LaZn2 [P6/mmm, no. 191] by HSE06 → computed band-gap energy 0.00 eV
HfZrV2Ge2 [I4mm], on the lattice of HfZrNb2Ge2 by r2SCAN → frequency of the lowest Γ-point optical mode (negative values denote imaginary frequencies) 100.4 1/cm
fluorite-type PtSn2 [Fm-3m, no. 225] by HSE03 → frequency of the lowest Γ-point optical mode (negative values denote imaginary frequencies) 129.2 1/cm
BaAg2SiTe4 [I222, no. 23] by LDA → formation enthalpy -0.47 eV atom⁻¹
wurtzite BeO, strained +3.6% in shear between [11-20] and [0001] by DD-RSH-CAM → computed band-gap energy 11.59 eV; vs experiment: unstrained BeO (wurtzite, P63mc): band gap 10.6 eV
Nb2AlC [R3m, no. 160] by r2SCAN (remark: without LO-TO splitting) → highest optical phonon frequency at Γ 632 1/cm
BaSr4N2Te2 [C2/m, no. 12] by PBEsol → bulk elastic modulus 31 GPa
VIr [Pmma, no. 51] by HSE06 → volume 13.5 Å³ per atom; vs experiment: VIr (P4/mmm): volume 13.79 Å³/atom (diffraction)
ordered Mg0.25Cd0.25Zn0.5O [I-42m, no. 121] by r2SCAN → theoretical density 5.386 g/cc, average nearest-neighbour interatomic distance 1.994 Å, cell length a 4.715 Å, unit-cell parameter c 9.192 Å, mean distance between the oxygen site and the 4 closest atoms 2.029 Å
A15 Ta3Sn by PET-OMat-S (machine-learned potential) → formation enthalpy -0.04 eV atom⁻¹
VTiCN [R3m, no. 160], at 7.5 GPa by PBEsol+DMFT → long-time d-shell moment in the paramagnet (maximum over sites) 0.199 μ_B, largest instantaneous d-shell magnetic moment 1.749 μ_B, quasiparticle mass enhancement 1.244
BaLi2Te2 [I4/mmm, no. 139] by HSE06 (remark: doubtful: two programs disagree under PBEsol) → unit-cell parameter c 14.61 Å
ordered AlP0.25As0.5Sb0.25 [I-42m, no. 121] by r2SCAN → formation enthalpy -0.55 eV atom⁻¹
C15 Laves phase BaPd2 [Fd-3m, no. 227] by LDA → electronic density of states near the Fermi level (within about 0.2 eV) 0.241 states/eV per atom
cooperite (PtS), ε_[100] = -1.5%, uniaxial by r2SCAN (remark: without LO-TO splitting) → highest optical phonon frequency at Γ 475 1/cm
PdNi2Al [P4/mmm, no. 123], ε = -1.5% along [001], all other strain components zero by LDA → electronic density of states near the Fermi level (within about 0.2 eV) 1.057 states/eV per atom, average Fermi velocity 2.417 10⁵ m/s, degree of spin polarisation around E_F -17.06 %, highest spin moment of any atom 0.182 μ_B
TiVW [P4/nmm, no. 129] by PBEsol+DMFT → long-time d-shell moment in the paramagnet (maximum over sites) 0.241 μ_B, largest instantaneous d-shell magnetic moment 1.843 μ_B, quasiparticle mass enhancement 1.175
ordered In0.5Ga0.5S [Cm, no. 8] by rev-vdW-DF2 → theoretical density 4.660 g/cc, average nearest-neighbour interatomic distance 2.420 Å, cell length a 10.98 Å, unit cell dimension b 3.784 Å, unit-cell parameter c 4.559 Å, ∠(a, c) of the conventional cell 110.7 °
S [Cmme, no. 67] by LDA → frequency of the lowest Γ-point optical mode (negative values denote imaginary frequencies) 79.42 1/cm
HfZrZn [P6_3/mmc, no. 194], cell parameters taken from HfZrAl by BEEF-vdW → electronic density of states near the Fermi level (within about 0.2 eV) 1.367 states/eV per atom
In2B4As3N3 [P3m1, no. 156] by r2SCAN+SOC → electronic density of states near the Fermi level (within about 0.4 eV) 0.132 states/eV per atom
Cd2Ag3 [Immm, no. 71], ε = -4.5% along [001], all other strain components zero by PBEsol → frequency of the lowest Γ-point optical mode (negative values denote imaginary frequencies) 57.81 1/cm
B3AlPSb3 [R3m, no. 160] by PBEsol → volume 18.4 Å³ per atom
TiTaMoAl [Pmmm, no. 47] by PBEsol (remark: doubtful: it relaxed to a cell whose proportions differ from the given one's by over 8%) → volume 15.9 Å³ per atom